DFT results

Q: What does rVV10 give for a sheet of NbS10W4 (Cm, No. 8) (2-layer stack)?
A: The WF is 5.8 eV.

Q: What does optB86b-vdW give for a (10-10)-oriented surface of CrIr5 (P-62m, No. 189) (16.2 Å thick film)?
A: The WF is 5.3 eV.

Task: estimate the LDA result for a (001)-oriented surface of Mo2Pd3 (I4/mmm, No. 139) (9.9 Å thick film).
Answer: WF 4.5 eV

Task: estimate the r²SCAN result for a (001)-oriented surface of copper diphosphide (CuP2) (P21/c, No. 14) (6.9 Å thick film) (remark: doubtful).
Answer: WF 5.3 eV

Q: What does r²SCAN give for a (100)-oriented surface of K2O4OsRb (I-4m2, No. 119) (15.8 Å thick film)?
A: The WF is 3.6 eV.

Task: estimate the optB88-vdW result for the (11-20) surface of BaPdInGa (R3m) (4.5 Å film).
Answer: WF 3.0 eV

Q: What does HLE17 give for a (11-20) film of Pt2Al3 (about 8 Å thick, with Ge for the outermost Al)?
A: The WF is 5.4 eV.

Task: estimate the v2-sregTM result for a (010)-oriented surface of Al4Ge2La3 (C2/m, No. 12) (4.3 Å thick film).
Answer: WF 3.1 eV

Task: estimate the PBEsol result for a (001)-oriented surface of Ga2Os (Fddd, No. 70) (10.9 Å thick film).
Answer: WF 4.7 eV

Q: What does r²SCAN give for the (001) surface of BaCrS2 (P4/nmm) (9.0 Å film)?
A: The WF is 3.1 eV.

Task: estimate the r²SCAN result for a (110)-oriented surface of B2 PtSc (Pm-3m, No. 221) (9.2 Å thick film).
Answer: WF 3.7 eV

Q: What does rev-vdW-DF2 give for a (100)-oriented surface of La2PdZn (P21/m, No. 11) (11.1 Å thick film)?
A: The WF is 2.8 eV.

Task: estimate the PBEsol result for a (110)-oriented surface of FeMn4Ni5 (P4/mmm, No. 123) (7.7 Å thick film).
Answer: WF 4.6 eV

Q: What does r²SCAN give for a (100)-oriented surface of Co5IrNi (I4mm, No. 107) (3.8 Å thick film)?
A: The WF is 4.4 eV.

Q: What does r2SCAN+D3(BJ) give for a sheet of 1T-tantalum disulfide (2-layer stack)?
A: The WF is 5.1 eV.
In the lab, TaS2 (P-3m1) shows a work function of 5.2 eV.

Task: estimate the PBEsol result for a (10-10)-oriented surface of Bi2Li3Nd (P-3m1, No. 164) (8.1 Å thick film).
Answer: WF 3.8 eV

Task: estimate the r²SCAN result for the (100) surface of TaNb6 (I4/mmm) (8.2 Å film).
Answer: WF 3.6 eV

Task: estimate the PBEsol result for a (110)-oriented surface of Co3Ga4Mn (P4/mmm, No. 123) (7.9 Å thick film).
Answer: WF 4.8 eV

Q: What does PBEsol give for a (11-20)-oriented surface of AlAuC2Nb4 (P-6m2, No. 187) (4.7 Å thick film)?
A: The WF is 3.8 eV.

Q: What does MS0 give for a (001) film of NdTeCl (about 8 Å thick, with S for the outermost Te)?
A: The WF is 5.4 eV.

Task: estimate the LDA result for a (110)-oriented surface of Al2Sc3Zn4 (C2/m, No. 12) (7.7 Å thick film).
Answer: WF 3.8 eV

Q: What does PBEsol give for a (101)-oriented surface of Co3Fe4 (I4/mmm, No. 139) (8.3 Å thick film)?
A: The WF is 4.2 eV.

Q: What does PBEsol give for a (100)-oriented surface of MoTi (Pmmn, No. 59) (4.4 Å thick film)?
A: The WF is 4.5 eV.

Task: estimate the PBEsol result for a (100)-oriented surface of H2O5V2 (C2/m, No. 12) (6.0 Å thick film).
Answer: WF 4.8 eV

Q: What does r2SCAN+SOC give for a (11-20)-oriented surface of Mo4NbTa2Ti (R-3m, No. 166) (4.5 Å thick film)?
A: The WF is 4.6 eV.

Task: estimate the HSE06 result for a (110) film of CoMo4Ta5 (~9 Å thick, outermost Co replaced by Pt).
Answer: WF 4.8 eV

Q: What does PBEsol give for a (001) film of Pt2NiCu3 (about 11 Å thick (on the ordered crystal's own axes))?
A: The WF is 5.4 eV.

Q: What does r2SCAN+D3(BJ) give for a (001)-oriented surface of AlGa2 (P4/mmm, No. 123) (6.1 Å thick film)?
A: The WF is 4.7 eV.

Q: What does PBEsol give for a (11-20) film of Au2InSn (around 8 Å in thickness, indices relative to the ordered structure's axes, outermost In exchanged for Bi)?
A: The WF is 4.2 eV.

Task: estimate the mBEEF result for a (11-20)-oriented surface of potassium chromium disulfide (KCrS2) (P-3m1, No. 164) (3.6 Å thick film).
Answer: WF 3.6 eV

Task: estimate the r²SCAN result for a (001) film of GeMgTa (around 14 Å in thickness, indices relative to the ordered structure's axes, outermost Mg exchanged for Al).
Answer: WF 4.5 eV

Task: estimate the r²SCAN result for a (110)-oriented surface of AlMo2Ti3 (P4/mmm, No. 123) (9.1 Å thick film).
Answer: WF 4.6 eV